First-principles data

HSE06 run on MgSi2O5 (Cmcm), on the lattice of MgTi2O5 finished: calculated minimum vertical band gap = 4.727 eV
HISS run on Ti2HfS4Se2 (P-3m1, no. 164) finished: calculated minimum vertical band gap = 1.210 eV
vdW-DF run on rhombohedral NbKO3 (R3m, no. 160) finished: calculated minimum vertical band gap = 3.335 eV
HSE06 run on ordered In0.6Ga0.4As (R3m, no. 160) finished: calculated minimum vertical band gap = 0.405 eV
HSE06 run on ordered In0.25Al0.75As0.25Sb0.75 (Cm, no. 8) finished: calculated minimum vertical band gap = 1.007 eV
r²SCAN run on KRb3Sr4Bi4 (I4mm), +1.2% biaxial strain in the (001) plane finished: calculated minimum vertical band gap = 1.169 eV
DSH run on CdCaF4 (I41/amd, no. 141) finished: calculated minimum vertical band gap = 9.889 eV
rSCAN run on ordered Cs0.25Rb0.25Li0.5I (Imm2, no. 44), under biaxial strain of -1% in the (100) plane finished: calculated minimum vertical band gap = 4.239 eV
r²SCAN run on ordered ZnS0.2Se0.8 (I-4m2, no. 119) finished: calculated minimum vertical band gap = 1.974 eV [experiment: ZnS0.2Se0.8 (P63mc): band gap = 2.84 eV (nanostructure, UV-vis absorption edge)]
r²SCAN0 run on BiLi2K (R-3m, no. 166) finished: calculated minimum vertical band gap = 1.561 eV
WC run on HfO2 (P42/nmc, no. 137), under biaxial strain of +2.4% in the (100) plane finished: calculated minimum vertical band gap = 4.582 eV [experiment: unstrained HfO2 (monoclinic, P21/c): smallest direct gap = 5.61 eV (powder, 300 K, diffuse reflectance)]
SCAN+rVV10 run on HfSrN2 (P4/nmm, no. 129) finished: calculated minimum vertical band gap = 1.860 eV
HSE06 run on BaAs (P-62m, no. 189), lattice parameters set to BaSb values finished: calculated minimum vertical band gap = 1.105 eV
r²SCANh run on AlGa2In3As6 (C222, no. 21) finished: calculated minimum vertical band gap = 1.036 eV
HISS run on La2Ga2AlAs5 (I-4m2) finished: calculated minimum vertical band gap = 0.699 eV
DD-RSH-CAM run on MgSiO3 (R32), at 2 GPa finished: calculated minimum vertical band gap = 9.524 eV [experiment: MgSiO3 (enstatite, Pbca) at ambient pressure: band gap = 8.8 eV (300 K, normal-incidence specular reflectance)]
HSE06 run on PtLaSbO6 (P312, no. 149) finished: calculated minimum vertical band gap = 4.268 eV
LDA run on vacancy-ordered double perovskite Cs2TeBr6 finished: calculated minimum vertical band gap = 2.035 eV
HISS run on VZnAgO4 (I-4, no. 82), +1.6% (100) biaxial strain, out-of-plane dimension fixed finished: calculated minimum vertical band gap = 5.010 eV, E_strained − E_unstrained = 3.346 meV atom⁻¹, average in-plane stress (tensile positive) = 2.095 GPa
HSE06+D3(BJ) run on BS (P-3m1, no. 164) finished: calculated minimum vertical band gap = 4.335 eV
PBEsol run on K2AsBr5 (C2), on the lattice of K2SbBr5 finished: calculated minimum vertical band gap = 2.085 eV
r²SCAN run on BiLaO2Se (I4mm, no. 107), lattice parameters set to LaBiO2Te values finished: calculated minimum vertical band gap = 1.362 eV
PBEsol run on TiAg2CdS4 (I-4, no. 82) finished: calculated minimum vertical band gap = 1.443 eV
HSE06 run on Ba4SiGeS4Se4 (Pm), +0.75% uniaxial strain along [010] finished: calculated minimum vertical band gap = 3.175 eV
optPBE-vdW run on ZnCd3Te4 (R3m) finished: calculated minimum vertical band gap = 0.463 eV
HSE06 run on VLiBeO4 (I-4, no. 82), under biaxial strain of +1.5% in the (100) plane finished: calculated minimum vertical band gap = 5.307 eV
HSE06 run on AlBN2 (Cm, no. 8), under biaxial strain of -1.5% in the (001) plane finished: calculated minimum vertical band gap = 4.818 eV
HSE06 run on CdSbP (I212121, no. 24), lattice parameters set to CdAsP values finished: calculated minimum vertical band gap = 1.397 eV
r²SCAN+D4 run on CaAl2Te4 (P4/nbm), -0.5% biaxial strain in the (001) plane finished: calculated minimum vertical band gap = 1.855 eV
PBEsol+D3(BJ) run on AlB4N5 (Imm2, no. 44), +2% (001) biaxial strain, out-of-plane dimension fixed finished: calculated minimum vertical band gap = 3.132 eV
PBEsol run on high-cristobalite AlPO4 finished: calculated minimum vertical band gap = 5.410 eV
HSE06 run on SnGe3Se8 (P-4) finished: calculated minimum vertical band gap = 2.306 eV